DFT results

At the HSE03 level, Ba2Sn (space group Pnma) shows a calculated band gap Eg of 0.23 eV.
According to WC, the (110) surface of antifluorite Li2S (space group Fm-3m) (10.1 Å film) has a calculated band gap Eg of 3.53 eV.
According to HSE06, a 2D sheet of AlCl3 (aluminum chloride) (space group C2/m, monoclinic) (2 layers thick) has a calculated band gap Eg of 6.79 eV.
At the HSE06 level, a sheet of CrBr3 (space group R-3) (2 layers) shows a calculated band gap Eg of 2.96 eV. In experiments on bulk CrBr3 (R-3), the optical gap is 1.68 eV (4.2 K, optical absorption).
At the mBJ level, diamond cubic Si (space group Fd-3m) shows a calculated band gap Eg of 1.31 eV. In the lab, it shows a band gap of 1.17 eV (diamond cubic, 0 K, literature experimental gap versus temperature).
According to HSE03, the (11-20) surface of RbAsF6 (space group R-3) (11.7 Å film) has a calculated band gap Eg of 7.03 eV.
According to HSE03, CdI2-type platinum dioxide has a calculated band gap Eg of 2.63 eV. In the lab, PtO2 (P-3m1) shows a band gap of 1.8 eV (nanostructure, quoted from Jin et al.).
According to HSEsol, the (001) facet of W2MoSi4Ge2 (space group C2, monoclinic) (t_film = 13.4 Å) has a calculated band gap Eg of 0.00 eV.
At the PBE+D3(BJ) level, a 2D sheet of ordered AlTe0.5Se0.5 (space group R3m, rhombohedral) (layer number N = 1) shows a calculated band gap Eg of 1.56 eV.
At the HSE06@PBE level, the (11-20) facet of In3P2As (space group P3m1, trigonal) (t_film = 6.3 Å) shows a calculated band gap Eg of 1.19 eV.
According to r²SCAN, the (11-20) facet of scandium niobium carbide ScNbC2 (space group R-3m, rhombohedral) (t_film = 4.8 Å) has a calculated band gap Eg of 0.00 eV.
At the HSE06@PBE level, the (11-20) facet of ordered MgS0.5Se0.5 (space group R3m, rhombohedral) (t_film = 14.2 Å) shows a calculated band gap Eg of 3.92 eV.
According to PBEsol, MgTe (magnesium telluride) (space group P6_3mc, hexagonal) has a calculated band gap Eg of 2.36 eV. Experiment gives MgTe (F-43m) a band gap of 3.5 eV (quoted in the Experimental column of Table 1).
According to PBEsol+U, the nickel zinc oxide Ni2ZnO4 (space group I4_1/a, tetragonal) has a calculated band gap Eg of 0.00 eV.
According to rev-vdW-DF2, a (11-20) film of GeTe (about 13 Å thick, with Cd for the outermost Ge) has a calculated band gap Eg of 0.42 eV.
According to HSE06, the (010) facet of GeSiN2O (space group Cm, monoclinic) (t_film = 4.5 Å) has a calculated band gap Eg of 1.87 eV.
At the HSE06 level, a sheet of InSbSe3 shows a calculated band gap Eg of 1.23 eV.
At the PBE level, MgCdTiSnO6 (space group R3) shows a calculated band gap Eg of 2.64 eV.
According to r²SCAN, the cobalt nickel tin sulfide CoNi2Sn2S2 (space group C2/m, monoclinic) has a calculated band gap Eg of 0.00 eV.
According to PBEsol, a (10-10) film of Ag3In (about 8 Å thick, with Au for the outermost In) has a calculated band gap Eg of 0.00 eV.
At the WC level, the (110) facet of zinc blende beryllium sulfide (t_film = 15.5 Å) shows a calculated band gap Eg of 4.20 eV. When bulk BeS (F-43m) is measured, the band gap is 5.5 eV.
At the LDA level, ZnCd3Te3Se (space group R3m) shows a calculated band gap Eg of 0.56 eV.
At the PBE+D3(BJ) level, a 2D sheet of 1T-hafnium disulfide (space group P-3m1, trigonal) (5 layers thick) shows a calculated band gap Eg of 1.01 eV. When bulk HfS2 (P-3m1) is measured, the band gap is 1.96 eV.
At the HSE06@PBE level, the (110) facet of Zn2GeO4 (zinc germanate) (space group I-42d, tetragonal) (t_film = 5.0 Å) shows a calculated band gap Eg of 4.13 eV. In experiments on bulk Zn2GeO4 (R-3), the band gap is 4.68 eV.
At the PBEsol level, the (110) facet of lithium silver chloride LiAgCl2 (space group P4/mmm, tetragonal) (t_film = 8.0 Å) shows a calculated band gap Eg of 1.24 eV.
At the HSE06 level, CaPbZrTiO6 (space group Pm, monoclinic) shows a calculated band gap Eg of 4.35 eV.
According to PBE0@PBE, the (010) facet of ordered Ge0.5Si0.5O2 (space group Cmmm, orthorhombic) (t_film = 12.3 Å) has a calculated band gap Eg of 4.99 eV.
At the PBE level, wurtzite gallium nitride shows a calculated band gap Eg of 1.96 eV. When GaN (P63mc) is measured, the band gap is 3.39 eV (wurtzite, 298 K).
According to r²SCAN, ordered Sn0.25Si0.75 (space group P2/m, monoclinic) has a calculated band gap Eg of 0.35 eV.
At the HSE06 level, the (11-20) surface of Be3ZnS2Se2 (space group R3m) (7.2 Å film) shows a calculated band gap Eg of 3.55 eV.
At the PBE level, the (11-20) facet of calcium indium aluminum oxide CaInAlO4 (space group R3m, rhombohedral) (t_film = 5.1 Å) shows a calculated band gap Eg of 1.74 eV.
At the LDA level, In4Ga6ScAlN12 (space group Cm, monoclinic) shows a calculated band gap Eg of 0.64 eV.